Calculated properties

GeGa4Te7 (P-3m1, trigonal) by rev-vdW-DF2 => volume 26.7 Å³ per atom
beta-tungsten diphosphide by GGA-PBEsol => lattice constant a 3.151 Å, lattice constant b 11.14 Å, lattice constant c 4.956 Å, density 9.386 g/cm³, mean distance to the nearest neighbour 2.265 Å, shortest distance from P to its first shell of neighbours 2.160 Å; vs experiment: a = 3.168, b = 11.165, c = 4.975 Å (295 K, X-ray diffraction, on the paper's own axes), density = 9.17 g/cm³ (MoP2 type)
SiGe (Cc, monoclinic), -3% biaxial strain in the (010) plane by r2SCAN meta-GGA (remark: doubtful: the gap is so narrow that the bands may be crossed or inverted) => calculated smallest direct gap 0.109 eV
In3AlGa2P6 (P31m), -1% biaxial strain in the (0001) plane by optB86b-vdW => calculated smallest direct gap 1.052 eV
Ag3In3SnSb (Pm, monoclinic), +2.4% biaxial strain in the (010) plane by r2SCAN meta-GGA => mean in-plane stress, positive in tension 0.622 GPa
FeCoNi (P3m1), +3% uniaxial strain along [0001], other dimensions held by SevenNet-l3i5 (machine-learned potential) => energy relative to the unstrained cell 14.06 meV/atom, uniaxial stress, positive in tension 12.77 GPa
In4NP3 (R3m), -1% uniaxial strain along [1-100] by PBEsol+D3(BJ) => calculated band gap 0.00 eV
Al4AsP3 (P-43m, cubic) by GGA-PBEsol => Poisson's ratio (Hill average) 0.273, Vickers hardness (empirical estimate) 6.694 GPa, longitudinal speed of sound in a polycrystal 7.224 km/s, transverse speed of sound in a polycrystal 4.034 km/s, elastic Debye temperature 484.6 K